DFT results

When monoclinic GaInSb2 (C2) is calculated with GGA-PBE (remark: doubtful: it includes the strain energy of another functional's geometry), the E_f is -0.13 eV atom⁻¹.
We ran GGA-PBEsol on orthorhombic Ni2GeSi (Pmm2) and found that its E_f is -0.39 eV atom⁻¹.
When monoclinic Bi4Sb3AsSe6Te6 (Pm) is calculated with PBE+D3(BJ), the E_f is -0.25 eV atom⁻¹.
We ran RPBE on monoclinic SnSiS2Se2 (C2) (remark: doubtful: it includes the strain energy of another functional's geometry) and found that its E_f is -0.37 eV atom⁻¹.
When monoclinic VTiO4 (Pc) is calculated with GGA-PBE (remark: doubtful: it includes the strain energy of another functional's geometry), the E_f is -2.75 eV atom⁻¹.
We ran TPSS on trigonal Pb3S2Se (P-3m1) (remark: doubtful: it includes the strain energy of another functional's geometry) and found that its E_f is -0.58 eV atom⁻¹.
We ran optB86b-vdW on portlandite CaH2O2 (remark: doubtful: it includes the strain energy of another functional's geometry) and found that its E_f is -2.01 eV atom⁻¹. Experimentally, it has a formation enthalpy of -235.5 kcal/mol (CdI2 type, 298 K).
When monoclinic AlGa5Sb6 (Cm) is calculated with PBE+D3(BJ) (remark: doubtful: it includes the strain energy of another functional's geometry), the E_f is -0.11 eV atom⁻¹.
When Ga3Al3P2As4 (P3m1) is calculated with PBE+D3(BJ) (remark: doubtful: it includes the strain energy of another functional's geometry), the E_f is -0.39 eV atom⁻¹.
When monoclinic LiTaO3 (lithium metatantalate) (C2/m) is calculated with r2SCAN meta-GGA (remark: doubtful: it includes the strain energy of another functional's geometry), the E_f is -2.86 eV atom⁻¹. Measurements on LiTaO3 (rhombohedral, R3c) find a formation enthalpy of -1416 kJ/mol (powder, 298 K, oxide melt solution calorimetry with thermochemical cycle).
When a sheet of In5GaTe4Se2 is calculated with SCAN (remark: doubtful: it includes the strain energy of another functional's geometry), the E_f is -0.45 eV atom⁻¹.
We ran SevenNet-0 (machine-learned potential) on tetragonal HfGeO4 (hafnium germanate) (I41/a) and found that its E_f is -2.64 eV atom⁻¹.